Simulation summary

In2SbBi [I-42d] by DFT (r2SCAN) (remark: without LO-TO splitting) -> top optical phonon 170 cm-1
PbGe7 [P-4m2] by DFT (LDA) (remark: without LO-TO splitting) -> top optical phonon 275 cm-1
PdAu [I41/amd] by PET-MAD-S 1.6 (machine-learned potential) (remark: without LO-TO splitting) -> top optical phonon 173 cm-1
BN [F-43m], +3.6% axial strain along [001] at fixed cross-section by DFT (r2SCAN) (remark: without LO-TO splitting) -> top optical phonon 1005 cm-1; vs experiment: unstrained BN (zinc blende (cubic), F-43m): highest zone-centre phonon = 1056 cm⁻¹ (Raman scattering)
InCu2Ta [Fm-3m], +3% (110) biaxial strain by hybrid DFT (HSE06) (remark: without LO-TO splitting) -> top optical phonon 189 cm-1
half-Heusler PdTiGe by DFT-PBEsol (remark: without LO-TO splitting) -> top optical phonon 250 cm-1
Sc2MgGeO6 [P-3m1], +1.6% biaxial strain in (0001), no Poisson relaxation by LDA+SOC (remark: doubtful: differences from other cells or methods may come from unequal k-meshes, smearings or other settings; without LO-TO splitting) -> top optical phonon 768 cm-1
PdMo8 [I4/mmm] by DFT (r2SCAN) (remark: without LO-TO splitting) -> top optical phonon 269 cm-1
NbLu2LiO6 [R3], with the lattice vectors of LiLa2NbO6 by DFT-PBEsol (remark: without LO-TO splitting) -> top optical phonon 683 cm-1
AlPdMo3Ti3 [R3] by PET-MAD-S 1.6 (machine-learned potential) (remark: without LO-TO splitting) -> top optical phonon 331 cm-1
AlFeMnMo [P4mm] by DFT (r2SCAN) (remark: without LO-TO splitting) -> top optical phonon 390 cm-1
MoCs2OBr5 [I4mm] by DFT-PBEsol (remark: without LO-TO splitting) -> top optical phonon 959 cm-1
ZnAu2CaSr [Imm2] by DFT (r2SCAN) (remark: without LO-TO splitting) -> top optical phonon 163 cm-1
GaInSe2 [P3m1], +3% shear, axes [11-20] and [0001] by HSE06+D3 (remark: without LO-TO splitting) -> top optical phonon 272 cm-1
Rb2SICl3Br2 [Fmm2], with the lattice vectors of Cs2SICl3Br2 by DFT-PBEsol (remark: without LO-TO splitting) -> top optical phonon 322 cm-1
InTi2N [R-3m] by MACE-MPA-0 (machine-learned potential) (remark: without LO-TO splitting) -> top optical phonon 487 cm-1
Pb2ClF5 [I4mm] by hybrid DFT (HSE06) (remark: without LO-TO splitting) -> top optical phonon 503 cm-1
TiZrSe4 [P2/m] by HSE06+D3(BJ) (remark: without LO-TO splitting) -> top optical phonon 309 cm-1
Ti2VMoN2 [Imm2], -2% uniaxial strain along [001] by DFT-PBEsol (remark: without LO-TO splitting) -> top optical phonon 684 cm-1
α-V2O5 [Pmmn], +1.5% shear strain between [010] and [100] by r2SCAN+D3(BJ)-ATM (remark: without LO-TO splitting) -> top optical phonon 1048 cm-1; vs experiment: unstrained V2O5 (layered V2O5 (PDF 41-1426), Pmmn): highest zone-centre phonon = 996 cm⁻¹ (powder, operando Raman spectroscopy)
NiRh2Sc [P4/mmm] by PET-OMat-S (machine-learned potential) (remark: without LO-TO splitting) -> top optical phonon 255 cm-1
PoGa2S4 [I4/m] by DFT (r2SCAN) (remark: without LO-TO splitting) -> top optical phonon 402 cm-1
CSe [Pnma], pressure: 1.5 GPa by vdW-DF2 (remark: without LO-TO splitting) -> top optical phonon 985 cm-1
Hf3Sn [Pm-3m], on the lattice of Ti3Sn by HISS (remark: without LO-TO splitting) -> top optical phonon 224 cm-1